First-principles data

crystal & space group & system & method & remark & result & experiment \\
\hline
wurtzite InP & P63mc & - & DFT (PBE) & - & crystal density 4.589 g/cm^3; mean nearest-neighbour (NN) spacing 2.576 angstrom; lattice parameter along the a axis 4.203 angstrom; lattice constant c 6.896 angstrom; average of the 4 shortest interatomic distances from the P site 2.578 angstrom & InP (P63mc): a = 4.142, c = 6.801 Å (nanostructure, X-ray diffraction); InP (zincblende, F-43m): density = 4.78 g/cm³ \\
HfZn$_4$SiO$_8$ & I-4 & - & DFT (PBEsol) & doubtful & harmonic average of the effective mass of holes over crystal directions 3.675 mₑ & - \\
6H-SiC & P63mc & started as P63mc & DFT (PBE) & - & crystal density 3.172 g/cm^3; mean nearest-neighbour (NN) spacing 1.895 angstrom; lattice parameter along the a axis 3.095 angstrom; lattice constant c 15.19 angstrom; shortest interatomic distance involving Si 1.894 angstrom & density = 3.2 g/cm³ (α (6H)), a = 3.082, c = 15.118 Å (6H, 298 K) \\
AlMn$_2$Nb & Fm-3m & no spin & DFT (PBE) & - & lattice parameter along the a axis 5.972 angstrom; crystal density 7.164 g/cm^3; mean nearest-neighbour (NN) spacing 2.586 angstrom & - \\
ordered Si$_{0.5}$Sn$_{0.5}$ & Cm & +3% biaxial strain in the (001) plane, other dimensions held & DFT (LDA) & doubtful & average DOS within approximately ±0.4 eV of the Fermi level 0.435 states/eV per atom & - \\
D022 TaPd3 & I4/mmm & - & DFT (PBE) & - & average DOS within approximately ±0.2 eV of the Fermi level 0.357 states/eV per atom; Fermi velocity averaged over the Fermi surface 5.334 10⁵ m/s & - \\
Al$_6$N$_5$Sb & P3m1 & - & DFT (PBEsol) & - & atomic volume 12.8 Å³ per atom & - \\
In$_2$Pd & R3m & - & DFT (PBE) & - & formation energy from the elements -0.23 eV atom⁻¹ & - \\
NbTi3Si2Ge2 & Pmmm & - & DFT (PBEsol) & - & longest Ti bond length in the first coordination shell 2.954 angstrom & - \\
AlYN$_2$ & P4/mmm & - & LAK & - & CBM effective mass 0.13 mₑ & - \\
SnZrWSe6 & P3m1 & - & DFT (PBEsol) & - & average DOS within approximately ±0.2 eV of the Fermi level 0.237 states/eV per atom & - \\
Sn$_2$CuAg$_5$ & Immm & +2.4% biaxial strain in the (010) plane & DFT (PBE) & - & longest Sn bond length in the first coordination shell 3.699 angstrom; strain along the (010) plane normal -2.684 % & - \\
hexagonal InGaO3 & P63/mmc & - & DFT (PBE) & - & atomic volume 12.1 Å³ per atom & volume = 11.42 Å³/atom (diffraction) \\
Ge$_3$Hf$_3$N$_8$ & Cc & - & DFT (PBEsol) & doubtful: it includes the strain energy of another functional's geometry & formation energy from the elements -0.87 eV atom⁻¹ & - \\
PtMo$_2$TiS$_8$ & P3m1 & -2% biaxial strain in the (0001) plane & PBE+D3(BJ) & - & lattice parameter along the a axis 3.163 angstrom; lattice constant c 23.76 angstrom; crystal density 5.575 g/cm^3; mean nearest-neighbour (NN) spacing 2.396 angstrom; distance from platinum to the closest atom in its first coordination shell 2.343 angstrom; longest Pt bond length in the first coordination shell 2.504 angstrom & - \\
KCoF3 & P4/mmm & at 3 GPa & MACE-MPA-0 (machine-learned potential) & - & atomic volume 13.6 Å³ per atom & KCoF3 (Pm-3m) at ambient pressure: volume = 13.49 Å³/atom (diffraction) \\
otavite (CdCO$_3$) & R-3c & -3.6% biaxial strain in the (10-10) plane & PBEsol+D3(BJ)-ATM & - & lowest zone-centre optic mode frequency (negative when imaginary) 67.76 cm⁻¹; mean clamped-ion dielectric constant 3.469; n$_∞$ (orientational average) 1.862 & unstrained CdCO3 (otavite, calcite type, R-3c): refractive index = 1.612 (at 589 nm, along c) \\
β-BiI & - & +1.5% uniaxial strain along [100] & r2SCAN+D3(BJ) & - & CBM effective mass 0.21 mₑ & BiI (C2/m): electron mass = 0.15 m_e (2.6e+18 carriers per cm³, in the basal plane, Shubnikov-de Haas cyclotron mass) \\
In$_2$Sc$_2$YN$_5$ & Imm2 & +1% biaxial strain in the (001) plane & hybrid DFT (HSE06) & - & theoretical bandgap energy 2.08 eV & - \\
W4Se5Te3 & P3m1 & - & DFT (LDA) & doubtful: it includes the strain energy of another functional's geometry & formation energy from the elements -0.39 eV atom⁻¹ & - \\
AlGa$_2$In$_3$P$_6$ & Cm & - & DFT (r2SCAN) & - & harmonic average of the effective mass of holes over crystal directions 0.236 mₑ & - \\
ordered Mg$_{0.5}$Zn$_{0.5}$O & P-6m2 & +1.6% uniaxial strain along [0001], other dimensions held & revPBE+D3(BJ) & - & theoretical minimum vertical band gap 2.182 eV & Mg0.5Zn0.5O (alloy, P63mc): band gap = 4.5 eV (film) \\
Ga$_3$LuO$_6$ & Cm & - & HSE06@PBE & - & theoretical bandgap energy 4.02 eV & - \\
Lu2Mn5Zn12 & R-3m & - & DFT (PBE) & - & atomic volume 15.5 Å³ per atom & - \\